As measured, SnO (P4/nmm) has an ionisation energy of 4.65 eV (film, p-type, measured in air, photoelectron spectroscopy in air). With DFT (LDA), we obtain for a nanosheet of α-tin monoxide in P4/nmm, tetragonal (3 layers) an ionisation energy of 4.34 eV.
With DFT-PBEsol, we obtain for the (100) surface plane of silver indium sulfide in Pna21, orthorhombic (10.5 Å film) an ionisation energy of 5.71 eV.
Calculations on a nanosheet of FeScCl6 with DFT-PBE yield an ionisation energy of 7.47 eV.
Calculations on a film, in (11-20) orientation, of GaInNAs (about 7 Å thick (on the ordered crystal's own axes), with P for the outermost As) with HSEsol yield an ionisation energy of 4.97 eV.
Experimentally, the (110) surface of ZnTe (F-43m) has an ionisation energy of 5.76 eV ((110) face). Calculations on the (110) surface plane of zinc telluride (4.4 Å film) with HSE06@PBE yield an ionisation energy of 5.94 eV.
With DFT (LDA), we obtain for a sheet of HfPt2SSe5 in Cm (2 layers) (remark: doubtful: the cells may differ in a second way, such as a distortion that only some of them made, so their differences needn't come from the stated change) an ionisation energy of 5.51 eV.
Calculations on the (11-20) surface plane of lithium indium oxide in R-3m, rhombohedral (6.4 Å film) with DFT-PBEsol yield an ionisation energy of 5.60 eV.
With DFT-PBE, we obtain for the (11-20) surface plane of Zn3MgS3Se in R3m, rhombohedral (5.9 Å film) an ionisation energy of 6.03 eV.
Calculations on the (11-20) surface of In2NP in P3m1 (9.7 Å film) with SCAN yield an ionisation energy of 5.27 eV.
With r2SCAN+D3(BJ), we obtain for a nanosheet of HgSnSe2 in Cm, monoclinic (2 layers) (remark: doubtful) an ionisation energy of 5.66 eV.
Calculations on a film, in (110) orientation, of mercury sulfide (about 10 Å thick, with Se for the outermost S) with DFT (LDA) yield an ionisation energy of 5.41 eV.
Experimentally, the (110) surface of GaP (F-43m) has an ionisation energy of 5.95 eV ((110) face). Calculations on the (110) surface plane of gallium phosphide (7.7 Å film) with PBE+D3(BJ) yield an ionisation energy of 5.33 eV.
Calculations on the (0001) surface plane of Pt3Mg2O8 in R-3m, rhombohedral (4.8 Å film) with DFT-PBE yield an ionisation energy of 4.33 eV.
Calculations on a sheet of HfZrSe4 with BLYP yield an ionisation energy of 5.38 eV.
With DFT-PBE, we obtain for the (001) surface plane of β-gallium(III) oxide in C2/m, monoclinic (22.9 Å film) an ionisation energy of 6.77 eV.
Calculations on a sheet of H2ZnO2 in P-3m1 (1 layer) with r2SCAN+D3(BJ) yield an ionisation energy of 4.04 eV.
Calculations on the (100) surface of Hg2MgSTe2 in Imm2 (4.5 Å film) with DFT-PBEsol yield an ionisation energy of 5.26 eV.
With DFT-PBE, we obtain for the (100) surface plane of SZO in Pnma, orthorhombic (5.9 Å film) an ionisation energy of 5.02 eV.
Calculations on the (010) surface plane of GaInAs2 in Cm, monoclinic (8.3 Å film) with DFT-PBEsol yield an ionisation energy of 4.96 eV.
Calculations on the (010) surface plane of AlGaInAs3 in Cm, monoclinic (6.2 Å film) with revPBE yield an ionisation energy of 4.93 eV.
Calculations on the (0001) surface plane of 4H-germanium (6.6 Å film, hydrogen-capped) with vdW-DF-C09 yield an ionisation energy of 4.60 eV.
With PBE+D3, we obtain for the (100) surface plane of Al2GaSb2As in Imm2, orthorhombic (8.6 Å film) an ionisation energy of 4.80 eV.
Calculations on the (010) surface plane of silver copper sulfide in Cmcm, orthorhombic (10.3 Å film) with LAK yield an ionisation energy of 4.92 eV.
Calculations on the (11-20) surface plane of indium nitride (7.1 Å film) with PW91 yield an ionisation energy of 5.44 eV.